compound & symmetry & system & method & remark & calculated band gap [eV] & measured \\
\hline
beta-strontium bromide & - & - & PBEsol & - & 4.12 & - \\
Al3NP2 & P3m1 & -0.8% biaxial strain in the (11-20) plane & PBEsol+D3(BJ) & doubtful: the gap is so narrow that the bands may be crossed or inverted & 0.10 & - \\
CaSeO4 & I41/a & - & PBEsol & - & 3.39 & - \\
rocksalt barium selenide & Fm3̄m, cubic & ε_[110] = -0.5%, uniaxial & HSE06@PBE & - & 2.70 & unstrained BaSe (NaCl type, Fm-3m): band gap 3.42 eV (single crystal, 2 K, indirect, X conduction band to Gamma valence band) \\
KZnAs & P6₃/mmc, hexagonal & - & HSE06@PBE & - & 1.22 & - \\
CdZn3O4 & Cm & - & HSE06@PBE & - & 1.94 & CdZn3O4 (alloy, P63mc): band gap 2.46 eV (film, near-band-edge luminescence) \\
BaAuAs & P63/mmc & on the lattice of BaAuSb & HSE06 & - & 0.00 & - \\
PbZnS₂ & P4̄m2, tetragonal & - & GW (G0W0@PBEsol) & - & 1.24 & - \\
zinc-blende ZnSe & F-43m & +2% biaxial strain in the (001) plane & PBE & - & 0.98 & unstrained ZnSe (zincblende, F-43m): band gap 2.67 eV \\
cubic lithium sulfide & - & external pressure of 6 GPa & HSE06 & - & 4.25 & - \\
AgRh & P4/mmm, tetragonal & - & LDA & - & 0.00 & - \\
O3-NaRhO₂ & - & - & PBE & - & 1.25 & band gap 1.8 eV (298 K, UV-vis diffuse reflectance) \\
RbYS₂ & R3̄m, rhombohedral & - & HSE06@PBE & - & 3.31 & RbYS2 (R-3m): band gap 4.04 eV (doped, band edge in photoluminescence excitation) \\
calcium chloride & Fm3̄m, cubic & - & HSE06@PBE & - & 6.41 & CaCl2 (Pnnm): band gap 10.5 eV (single crystal, XPS and quantum yield) \\
Mo₂AlN & P6₃/mmc, hexagonal & - & r²SCAN & - & 0.00 & - \\
wurtzite GaN & P63mc & at 4 GPa & GW (G0W0@PBE) & - & 3.30 & GaN (P63mc) at ambient pressure: band gap 3.39 eV (300 K) \\
Sc₃InN & Pm3̄m, cubic & constrained to the La₃InN lattice & PBE & - & 0.00 & - \\
brucite MgH₂O₂ & - & - & PBE+D3 & - & 4.58 & - \\
InAlO₃ & R3m, rhombohedral & - & PBEsol & - & 2.21 & - \\
α-magnesium hydride & - & +1% strain along the [110] axis, no transverse cell relaxation & SCAN & - & 4.29 & - \\
hcp magnesium & P6₃/mmc, hexagonal & external pressure of 0.5 GPa & LDA & - & 0.00 & Mg (hex, P63/mmc) at ambient pressure: band gap 0 eV (a metal, no gap) \\
antifluorite rubidium selenide & Fm3̄m, cubic & - & GW (G0W0@PBEsol) & - & 3.36 & - \\
aluminum antimonide & - & +3% strain along the [001] axis, no transverse cell relaxation & HSE06 & - & 1.74 & unstrained AlSb (F-43m): band gap 1.58 eV (indirect) \\
Zn₂STe & R3m, rhombohedral & - & HSE06@PBE & - & 1.11 & ZnS0.5Te0.5 (alloy): band gap 2.36 eV \\
Ca₃NSb & Pm3̄m, cubic & ε_[001] = +3.6%, uniaxial & PBEsol & - & 0.23 & - \\
AlBP₂ & R3m, rhombohedral & +1.6% strain along the [0001] axis, no transverse cell relaxation & TPSS & - & 0.45 & - \\
wurtzite germanium carbide & P6₃mc, hexagonal & (0001) plane strained biaxially by +2%, remaining dimensions unchanged & B3LYP & - & 3.83 & - \\
antiperovskite potassium auride oxide & - & -1.5% biaxial strain parallel to (001) & WC & - & 0.46 & - \\
berndtite (tin disulfide) & P3̄m1, trigonal & -1% biaxial strain parallel to (0001) & r2SCAN+D3(BJ) & - & 1.85 & SnS2 (P-3m1): band gap 2.2 eV (n-type) \\
LiI & Fm-3m & +2% uniaxial strain along [001] & GW (G0W0@PBE) & - & 5.98 & unstrained LiI (Fm-3m): band gap 5.9 eV \\
CaPbS₂ & P4/mmm, tetragonal & - & HSE06@PBE & - & 0.84 & - \\
boron nitride & Fmm2, orthorhombic & - & LDA & - & 3.21 & BN (phase not stated): band gap 6.4 eV (300 K, indirect) \\